DFT results

cubic potassium metaniobate (KNbO$_{3}$) [Pm-3m] by B3LYP -> volume 12.9 Å³/atom; vs experiment: KNbO3 (P4mm): volume = 12.98 Å³/atom (diffraction)
tetragonal yttrium chromate(V) (YCrO$_{4}$) [I4$_{1}$/amd] by SCAN -> spin moment of Cr 0.80 μB
triclinic Ce$_{6}$Si$_{4}$S$_{17}$ [P-1] by PBE -> formation energy -1.44 eV/atom
cubic LaIn$_{3}$ [Pm-3m] by revPBE+D3 -> lattice constant a 4.707 Å; vs experiment: a = 4.732 Å
hexagonal cadmium(II) selenide by r²SCANh -> highest phonon at Γ with LO-TO splitting 206 cm⁻¹; vs experiment: zone-centre LO phonon = 211 cm⁻¹
monoclinic manganese thiophosphate (MnPS$_{3}$) [C2/m] by BLYP (remark: it relaxed far from the starting structure) -> volume 41.6 Å³/atom
cubic caesium lead chloride [Pm-3m] by vdW-DF-cx -> volume 35.9 Å³/atom; vs experiment: volume = 35.22 Å³/atom (diffraction)
cubic iron monoaluminide (FeAl) [Pm-3m] by LAK -> spin moment of Fe 2.66 μB; vs experiment: ordered moment = 0 μB (for Fe)
orthorhombic Sr$_{2}$Bi$_{2}$O$_{5}$ [Pnma] by HSEsol -> calculated band gap 3.16 eV
ceria (CeO2) [Fm-3m] by r²SCAN0 -> lattice constant a 5.389 Å; vs experiment: a = 5.4 Å (fluorite, powder, X-ray diffraction)
orthorhombic perovskite neodymium scandium oxide, on the r2SCAN structure by G0W0@PBE (remark: 4f levels left out) -> calculated least direct gap 6.72 eV; vs experiment: NdScO3 (Pnma): band gap = 5.52 eV (film, ellipsometry)
KY(TeO3)2 [Pnma] by BLYP -> volume 19.9 Å³/atom; vs experiment: volume = 17.39 Å³/atom (298 K, diffraction)